{"compound": "ordered In0.5Al0.5P", "space_group": "Pm", "experimental value": "In0.5Al0.5P (alloy, F-43m): smallest direct gap 2.69 eV (film, 5 K)", "method": "HSE12", "calculated width of the largest electronic gap close to EF [eV]": 2.474, "calculated energy separation between the highest filled and lowest empty states [eV]": 2.474}
{"compound": "SrScCuTe3", "space_group": "Cmcm", "system": "neutral Cu(Te) (3-fold site), 36-atom cell", "method": "LDA", "calculated width of the largest electronic gap close to EF [eV]": 0.574, "calculated energy separation between the highest filled and lowest empty states [eV]": 0.000}
{"compound": "β-V2O5", "system": "Sc(V) (4-fold site), 1 in 8", "experimental value": "undoped V2O5 (Pmmn): band gap 2.3 eV", "method": "DD-r2SCANH", "remark": "doubtful", "calculated width of the largest electronic gap close to EF [eV]": 1.589}
{"compound": "InAsS4", "space_group": "I-4", "system": "Ga(In), 1 in 5", "method": "PBEsol", "calculated width of the largest electronic gap close to EF [eV]": 1.652, "calculated energy separation between the highest filled and lowest empty states [eV]": 1.652}
{"compound": "trigonal GeSb4Te7", "system": "Ir(Sb) (site 2 of 2), 1 in 12", "experimental value": "GeSb4Te7 (amorphous): optical gap 0.5 eV (film, optical transmission)", "method": "HSE06", "calculated width of the largest electronic gap close to EF [eV]": 0.499, "calculated energy separation between the highest filled and lowest empty states [eV]": 0.499}
{"compound": "Cd5HgSe4Te2", "space_group": "Cm", "system": "As(Te) (next to 3 Cd and 1 Hg), 1 in 6", "method": "HSE06", "calculated width of the largest electronic gap close to EF [eV]": 0.682, "calculated energy separation between the highest filled and lowest empty states [eV]": 0.000}
{"compound": "Mg3CdZn4O8", "space_group": "P3m1", "method": "HSE06", "calculated width of the largest electronic gap close to EF [eV]": 2.145, "calculated energy separation between the highest filled and lowest empty states [eV]": 2.145}
{"compound": "ZrVO4F", "space_group": "C2/m", "method": "DD-RSH-CAM", "calculated width of the largest electronic gap close to EF [eV]": 5.721, "calculated energy separation between the highest filled and lowest empty states [eV]": 5.721}